How well do first-principles methods describe rock-salt YBi (Fm-3m)?

### Lattice constant a
| source | value | notes |
|---|---|---|
| r2SCAN | 6.322 Å | calculated |
| PBE | 6.331 Å | calculated |
| PBEsol | 6.237 Å | calculated |
| measured | 6.261 Å | - |
| measured | 6.256 Å | NaCl type |

### Melting point
| source | value | notes |
|---|---|---|
| PBEsol | 1937 K | calculated |
| measured | 2293 K | - |